r2SCAN meta-GGA predicts that tetragonal Nb<sub>3</sub>Ru<sub>7</sub>Ir<sub>2</sub> (P-4m2) has a DOS within ~0.4 eV of E<sub>F</sub> of 0.936 states/eV per atom.
r2SCAN meta-GGA predicts that the Si<sub>Pt</sub> defect in Pt (1 in every 27 substituted) (remark: doubtful) has an energy of substitution of -1.32 eV.
r2SCAN meta-GGA predicts that the (001) tetragonal PdNi<sub>4</sub>Cu<sub>4</sub> surface (I4/mmm) (3.5 Å slab) has a net spin moment of 0.33 μ_B/atom.
GGA-PBEsol gives the neutral V<sub>Mg</sub> defect (14-fold site) in rhombohedral Mg<sub>4</sub>Pd<sub>3</sub>Au (R-3m) (32-site supercell) a DOS within ~0.4 eV of E<sub>F</sub> of 0.354 states/eV per atom.
PET-OMat-S+D3(BJ) (machine-learned potential) gives rhombohedral Te<sub>2</sub>As<sub>2</sub>S (R-3m) a K<sub>0</sub> of 47 GPa.
GGA-PBEsol predicts that the (10-10) hexagonal TiNb<sub>2</sub>C surface (P6<sub>3</sub>/mmc) (8.0 Å slab) has an electron work function of 3.55 eV.
r2SCAN meta-GGA gives O substituting for S in LiSbS (P21/m) (1 in 8) (remark: doubtful: two programs disagree under PBEsol) an energy of substitution of -0.99 eV.
vdW-DF2 predicts that monoclinic BaSrH<sub>2</sub>Br<sub>4</sub> (Pm) has a heat of formation of -1.91 eV/atom.
MS-B86bl predicts that a neutral Mo-on-Hf antisite in HfTiMo2N2 (Pm) (24-atom cell, from the pure elements) (remark: doubtful: it includes the strain energy of another functional's geometry) has a formation energy of 1.75 eV.
GGA-PBEsol gives the neutral Ti<sub>Nb</sub> defect in trigonal Zr<sub>2</sub>Ti<sub>3</sub>NbN<sub>6</sub> (P3m1) (48-site supercell) a DOS within ~0.4 eV of E<sub>F</sub> of 0.389 states/eV per atom.
HSE06 hybrid DFT predicts that Al2GaInP4 (Amm2) has a theoretical maximum gap around the Fermi energy of 2.153 eV and a theoretical energy separation between the highest filled and lowest empty states of 2.153 eV.
HSE06 hybrid DFT gives tetragonal InS (I4/mcm) a heat of formation of -0.51 eV/atom. In the lab, InS (Pnnm) shows a formation enthalpy of -140 kJ/mol (298 K, thermochemical tables).
MS-PBEl gives the (110) full-Heusler ZrNi<sub>2</sub>In surface (8.8 Å slab) a theoretical band-gap energy of 0.00 eV.
HSE06 hybrid DFT predicts that triclinic Fe<sub>4</sub>PdNi<sub>7</sub> (P-1) has a net spin moment of 1.57 μ_B/atom.
mBEEF predicts that the C<sub>N</sub> defect (site 3 of 4) in trigonal In<sub>6</sub>N<sub>4</sub>PAs (P3m1) (1 in every 12 substituted) (remark: doubtful: it includes the strain energy of another functional's geometry) has an energy of substitution of 2.07 eV.
GGA-PBEsol gives monoclinic Pb<sub>4</sub>SnSTe<sub>4</sub> (Cm) a mean atomic volume of 31.2 Å3/atom.
GGA-PBEsol predicts that orthorhombic KTaO<sub>3</sub> (Amm2) has a mean atomic volume of 12.7 Å3/atom. In the lab, KTaO3 (Pm-3m) shows a volume of 12.69 Å³/atom (298 K, diffraction).
HSE06 hybrid DFT gives Ca4Cu8SiGeAs6 (I-42m) a heat of formation of -0.55 eV/atom.
optB88-vdW gives the Sn<sub>Ga</sub> defect (site 2 of 2) in tetragonal Ga<sub>3</sub>BP<sub>4</sub> (P-4m2) (1 in every 12 substituted) a theoretical energy separation between the highest filled and lowest empty states of 0.000 eV.
r2SCAN meta-GGA predicts that the Cl<sub>S</sub> defect (site 1 of 4) in monoclinic CsCr<sub>5</sub>S<sub>8</sub> (C2/m) (1 in every 16 substituted) (remark: not the ground state) has a net spin magnetisation per cell of 31 μB and a maximum local spin moment of 3.085 μB.
HSE06 hybrid DFT gives hexagonal Mg<sub>4</sub>IrPdGe<sub>2</sub> (P-6m2) a DOS within ~0.4 eV of E<sub>F</sub> of 0.165 states/eV per atom.
GGA-PBEsol predicts that Zn7HgSe2Te4S2 (P1) has a mean atomic volume of 25.0 Å3/atom.
GGA-PBEsol predicts that orthorhombic SrGaSb (Pnma) has a heat of formation of -0.67 eV/atom.
PBEsol+DMFT predicts that the Hg<sub>Ga</sub> defect in orthorhombic V<sub>3</sub>Mn<sub>4</sub>Ga (Pmmm) (1 in every 4 substituted) has a maximum dynamically screened moment of a d shell in the paramagnetic state of 1.418 μB and a max. instantaneous d moment of 2.449 μB.
PBEsol+D3(BJ) predicts that the Zn<sub>Al</sub> defect (next to 1 As, 1 Ga and 2 P) in triclinic Ga<sub>5</sub>Al<sub>3</sub>P<sub>5</sub>As<sub>3</sub> (P1) (1 in every 6 substituted) (remark: doubtful: it includes the strain energy of another functional's geometry) has an energy of substitution of 0.77 eV.
DFT-LDA predicts that the (001) surface of YNiO3 (Pnma) (7.7 Å film) has an electron work function of 5.55 eV.
GGA-PBEsol gives the Cu<sub>Zn</sub> defect in monoclinic BaZnSn<sub>2</sub> (C2/c) (1 in every 8 substituted) an energy of substitution of -0.02 eV.
DFT-LDA predicts that the neutral V<sub>Zr</sub> defect in tetragonal ZrNi<sub>5</sub>Al<sub>4</sub> (P4/mmm) (40-site supercell) has a DOS within ~0.4 eV of E<sub>F</sub> of 0.519 states/eV per atom.
r2SCAN meta-GGA gives monoclinic Na<sub>4</sub>Zn<sub>2</sub>TiSnS<sub>2</sub>Se<sub>6</sub> (Cm) an excess enthalpy over a mechanical mixture of Cm Na<sub>2</sub>ZnSnSSe<sub>3</sub> and Cm Na<sub>2</sub>ZnTiSSe<sub>3</sub> of 0.531 meV/atom.
SevenNet-0 (machine-learned potential) predicts that the Ag<sub>Hg</sub> defect in triclinic HgGa<sub>2</sub>Se<sub>3</sub>Te (P1) (1 in every 5 substituted) has an energy of substitution of 0.15 eV.
DFT-LDA predicts that Mg14GaSn (P-6m2) has a DOS within ~0.4 eV of E<sub>F</sub> of 0.374 states/eV per atom.
HSE06 hybrid DFT predicts that triclinic Ba<sub>2</sub>PbCaSe<sub>3</sub>S (P1) has an electron effective mass m* of 0.45 m_e.